DFT results

Crystal & Space group & Case & Functional & Remark & Calculated minimum direct band gap [eV] & experiment \\
\hline
ZrSSe & #12 & - & r2SCAN+rVV10 & - & 0.744 & - \\
Al4P2AsSb & Cm & - & DFT (PBE) & - & 0.875 & - \\
HZO (HfZrO$_{4}$) & #115 & (001)-plane biaxial strain: +2.4%, cell clamped out of plane & BLYP & - & 4.000 & - \\
zinc-blende gallium(III) arsenide & - & - & PBE0 & - & 1.450 & band gap = 1.43 eV (sphalerite, at Γ) \\
TeSe$_{5}$ & #5 & +2.4% equibiaxial strain in (001) & HSE06@PBE & - & 0.947 & - \\
In$_{2}$SeS & - & free-standing 2D crystal & DFT (PBE) & - & 1.597 & - \\
magnesium scandium selenide (MgSc$_{2}$Se$_{4}$) & #227 & in the unit cell of MgSc$_{2}$S$_{4}$ & DFT (PBEsol) & - & 0.743 & unstrained MgSc2Se4 (Fd-3m): band gap = 2.3 eV (powder, optical absorption) \\
ordered In$_{0.5}$Ga$_{0.25}$Al$_{0.25}$Sb & P-4m2 & - & PBE0@PBE & - & 1.423 & - \\
h-boron nitride & - & ε_[11-20] = -0.8%, uniaxial & GLLB-SC & - & 6.397 & BN (hexagonal (layered), P63/mmc): smallest direct gap = 6.42 eV (film, 300 K, photocurrent excitation spectroscopy) \\
CdI2-type tin(IV) selenide & - & - & GW (G0W0 from PBEsol) & - & 1.314 & smallest direct gap = 1.62 eV (CdI2 type (C6), direct transition, optical absorption) \\
BaSrHf2O6 & Pmm2 & at 3 GPa & DFT (PBEsol) & - & 3.856 & - \\
InGa3Al2N6 & Cm & +2% biaxial strain in the (001) plane, other dimensions held & DFT-LDA & - & 1.575 & - \\
anatase-type SnO2 & I41/amd & - & HSE06@PBE & - & 3.787 & SnO2 (P42/mnm): band gap = 3.6 eV (300 K, optical) \\
rutile germanium oxide & - & strained +4.5% in shear between [100] and [001] & HSE06@PBE & - & 2.950 & unstrained GeO2 (rutile, P42/mnm): band gap = 4.68 eV \\
beta-tin(II) selenide & - & +1.6% equibiaxial strain in (010) & r2SCAN+rVV10 & doubtful & 0.992 & unstrained SnSe (orthorhombic, Pnma): smallest direct gap = 1.2 eV (300 K) \\
GaInS$_{2}$ & #187 & in the unit cell of InGaSe$_{2}$ & HSE06@PBE & - & 1.196 & - \\